DFT results

* tetragonal tantalum phosphide (I4₁md), -3% biaxial strain in the (100) plane: rMGGAC optical reflectance for 589 nm light 47.05 %, RI at 589 nm 4.055, extinction coefficient at 589 nm 2.253, RI at 193 nm 2.524, extinction coefficient at 193 nm 2.331
* trigonal Hg₅ZnSTe₅ (P3m1): r2SCAN+SOC atomic volume 32.4 Å³ per atom
* tetragonal BaCuSeF (P4/nmm): r2SCAN atomic volume 20.4 Å³ per atom
* Ag2S3 (R-3m): LDA density of states within about 0.2 eV of the Fermi energy 0.443 states/eV per atom
* rhombohedral Na₂InBiI₆ (R3): r2SCAN (remark: doubtful) average electron effective mass 0.64 m0
* tetragonal Ag₂LaYS₄ (I-4m2): HSE06 computed direct gap Eg,dir 2.955 eV
* cubic ordered Mg₀.₂₅Hg₀.₇₅S (P-43m): r2SCAN bulk modulus B0 59 GPa
* TaSnSe2 (P63/mmc): HSE06 C33 166.5 GPa, C44 9.21 GPa, Voigt-Reuss-Hill Poisson ratio ν_VRH 0.316
* L12-ordered CoPt₃: WC density of states within about 0.2 eV of the Fermi energy 1.377 states/eV per atom, mean Fermi speed 3.336 10⁵ m/s, spin polarisation near the Fermi level -39.68 %, maximum spin magnetic moment on a single atom 1.873 Bohr magnetons, magnetocrystalline anisotropy per atom (positive favours an easy axis over an easy plane) 0.000 meV/atom, Ku 0.000 MJ/m³; vs lab value: ordered moment = 1.64 μB (L1_2 ordered, for Co, bulk, chemically ordered, polarized neutron scattering); Co0.25Pt0.75 (alloy, disordered fcc, Fm-3m): magnetic anisotropy constant = 0.25 MJ/m³ (perpendicular anisotropy energy, (111)-textured 200 Å-class film grown at 200 °C on Pt underlayer)
* RbCl2 (I4/mmm), +3% biaxial strain in the (110) plane: HSE06 a-axis lattice constant 4.690 Å, lattice constant c 22.33 Å, mass density 2.116 g cm⁻³, average nearest-neighbour interatomic distance 2.765 Å, shortest Cl–X distance (X in the first shell) 2.036 Å, longest Cl–neighbour distance in the first coordination sphere 2.992 Å
* tetragonal Ba₄Zn₆TlCdSn₈ (I-42m): PET-OMat-S (machine-learned potential) C44 22.12 GPa, Voigt-Reuss-Hill Poisson ratio ν_VRH 0.307, longitudinal wave speed cL in a polycrystal 3.105 km/s, isotropic aggregate VS 1.639 km/s, elastic Debye temperature θD 180.2 K
* monoclinic Pt₄NiCu₅ (C2/m): SevenNet-l3i5 (machine-learned potential) VRH shear modulus G 54.23 GPa, polycrystalline Young's modulus (Hill) 147.3 GPa, Voigt-Reuss-Hill Poisson ratio ν_VRH 0.358, longitudinal wave speed cL in a polycrystal 4.123 km/s, isotropic aggregate VS 1.937 km/s, elastic Debye temperature θD 274.1 K
* MoRu5CoAl5 (I-4m2): PET-OMat-S (machine-learned potential) ΔEf -0.57 eV/atom
* monoclinic Pd₃Sn₄ (C2/m): SCAN (remark: doubtful: it includes the strain energy of another functional's geometry) ΔEf -0.47 eV/atom
* Ir4NiCu (P3m1): PET-OMat-S (machine-learned potential) bulk modulus B0 262 GPa
* Mn2SSe2 (R-3m): LDA (remark: doubtful: it includes the strain energy of another functional's geometry) ΔEf -0.38 eV/atom
* La2Nb2SiO9 (C2/m): r2SCAN computed energy gap 0.48 eV
* monoclinic RuAsTe (P2₁): r2SCAN ΔEf -0.40 eV/atom
* tetragonal Tl₂GaAl₂N₅ (I-4m2): r2SCAN atomic volume 13.1 Å³ per atom
* tetragonal Ru₂CoPt₄Cu (P4/mmm), -0.5% biaxial strain in the (001) plane: PBEsol (remark: doubtful) magnetocrystalline anisotropy per atom (positive favours an easy axis over an easy plane) -0.190 meV/atom
* tetragonal Gd₃AlO (P-4m2): SevenNet-0 (machine-learned potential) atomic volume 22.2 Å³ per atom
* Cd3Al2O6 (R3m), on the lattice of Mg3Al2O6: vdW-DF-cx computed direct gap Eg,dir 0.500 eV
* orthorhombic C₂N₂S₂Se (Pnma), at 0.5 GPa: LDA average electron effective mass 0.68 m0
* cubic HfNiAgAl (F-43m): SevenNet-0 (machine-learned potential) VRH shear modulus G 11.15 GPa, polycrystalline Young's modulus (Hill) 32.53 GPa, C11 131.7 GPa, C12 128.8 GPa, C44 30.59 GPa, Voigt-Reuss-Hill Poisson ratio ν_VRH 0.458
* tetragonal Sc₈Ru₂LiZn (I4/mmm): PBEsol computed energy gap 0.00 eV
* trigonal HfNbInC (P-3m1): AM05 computed energy gap 0.00 eV
* orthorhombic Sc₂S₂Te (Immm): PBEsol wavenumber of the lowest-lying optical phonon at the Brillouin zone centre (negative if imaginary) 48.64 cm-1
* Fe3TlGe2 (P6/mmm): PET-OMat-S (machine-learned potential) (remark: not the ground state) atomic volume 15.8 Å³ per atom
* MnFe2Si (Fm-3m), +2% biaxial strain in the (001) plane, other dimensions held: PBEsol+DMFT maximum long-time d-shell magnetic moment in the paramagnetic phase 2.739 Bohr magnetons, max. instantaneous d moment 3.071 Bohr magnetons
* monoclinic Pt₄CuAl₃ (P2/m): r2SCAN atomic volume 14.1 Å³ per atom
* GdAg2In (Pm-3m): HSE06 (remark: doubtful: it includes the strain energy of another functional's geometry) ΔEf -0.20 eV/atom
* dimorphite (As4S3) (Pnma), -0.5% biaxial strain in the (001) plane: rev-vdW-DF2 atomic volume 25.6 Å³ per atom; vs lab value: unstrained As4S3 (Pnma): volume = 26.08 Å³/atom (diffraction)